DFT results

| compound | space group | case | observed | method | remark | result |
|---|---|---|---|---|---|---|
| Te | P3121 | - | band gap 0.33 eV | DFT (r2SCAN) | - | theoretical min. direct gap 0.505 eV |
| (110)-oriented Nb2RhGa surface | No. 47 | 11.6 Å film | - | DFT-PBEsol | - | vacuum work function 4.74 eV |
| (010)-oriented TiNbCN surface | No. 12 | 6.1 Å film | - | DFT-PBEsol | - | γ_surf 3.16 J m-2 |
| (10-11)-oriented ilmenite sodium antimonate surface | - | 13.5 Å film | - | PBE+D3(BJ) | - | electron affinity χ 4.63 eV |
| Hg2GeO4 | No. 70 | - | - | PBE+D3(BJ) | - | theoretical largest gap near EF 1.182 eV; theoretical energy separation between the highest filled and lowest empty states 1.182 eV |
| alumotantite (aluminum tantalate) | - | (010) surface, 11.3 Å film | - | PBE0@PBE | - | ionisation energy 8.72 eV |
| yttrium orthoaluminate (YAlO3) | No. 167 | - | YAlO3 (perovskite, Pnma): formation enthalpy -1813.4 kJ/mol, or -3.7589 eV/atom (298 K) | DFT-PBE | - | E_form -3.31 eV per atom |
| (100)-oriented ordered Ta0.5Nb0.5P surface | No. 44 | 5.0 Å film | - | DFT-PBE | - | vacuum work function 4.39 eV |
| TiS | P-6m2 | (11-20) surface, 11.2 Å film | - | DFT (r2SCAN) | - | theoretical energy gap 0.00 eV |
| ordered Hf0.25Zr0.75SeS | No. 5 | - | - | PET-OMAD-S (machine-learned potential) | - | E_form -1.34 eV per atom |
| MgSc2N2F2 | No. 216 | - | - | DFT-PBE | - | E_form -2.22 eV per atom |
| InAl3N2AsP | No. 6 | - | - | DFT-PBE | - | average nearest-neighbor distance around P (CN = 4) 2.366 Å; average nearest-neighbor distance around As (CN = 4) 2.407 Å |
| titanium (Ti) | - | (10-10)-oriented slab, about 14 Å thick, with Ta for the outermost Ti | - | DFT (LDA) | - | net magnetic moment μ 0.00 Bohr magnetons per atom |
| (100)-oriented Ru3Rh4 surface | No. 12 | 13.4 Å film | - | DFT-PBE | - | density of states within about 0.2 eV of the Fermi energy 1.342 states/eV per atom |
| lanthanum tantalate (LaTaO4) | No. 13 | (010) surface, 11.3 Å film | - | DFT (r2SCAN) | - | electron affinity χ 2.62 eV |
| SnGe7Si4 | No. 156 | P_Si center (next to 1 Si and 3 Sn), 6.25% P | - | DFT (r2SCAN) | - | unit-cell parameter a 3.998 Å; unit-cell parameter c 19.73 Å; average of the 4 shortest interatomic distances from the doping site 2.499 Å; change in cell volume per atom 0.135 % |
| ordered Ge0.25Si0.75O2 | No. 65 | Al_Si center (site 2 of 2), 1 in 6 | - | DFT (LDA) | doubtful: it includes the strain energy of another functional's geometry | substitution energy E_sub 1.18 eV |
| ordered W0.5Mo0.5 | No. 65 | - | - | DFT-PBEsol | doubtful: it includes the strain energy of another functional's geometry | E_form 0.02 eV per atom |
| Pb3Sn2S4Se | Cm | - | - | DFT-PBE | - | unit-cell parameter a 7.323 Å; unit cell dimension b 4.238 Å; unit-cell parameter c 17.49 Å |
| KAlF4 | I-4m2 | (100) surface, 18.3 Å film | - | HSE06@PBE | - | theoretical min. direct gap 8.305 eV |
| AlCu | No. 187 | - | AlCu (η, C2/m): density 5.31 g/cm³ | DFT-PBE | - | unit-cell parameter a 2.794 Å; unit-cell parameter c 4.053 Å; ρ 5.485 g/cm3; average nearest-neighbor distance ⟨dNN⟩ 2.590 Å; shortest interatomic contact 2.590 Å |
| BaHgGeSe4 | No. 40 | B_Ge center, 1 in 4 | - | DFT-PBE | - | substitution energy E_sub 1.50 eV |
| Hf2TiSnO8 | No. 8 | - | - | MACE-MPA-0 (machine-learned potential) | - | E_form -3.07 eV per atom |
| HfTi3 | P4/mmm | (110) surface, 4.2 Å film | - | DFT (LDA) | - | density of states within about 0.2 eV of the Fermi energy 1.420 states/eV per atom |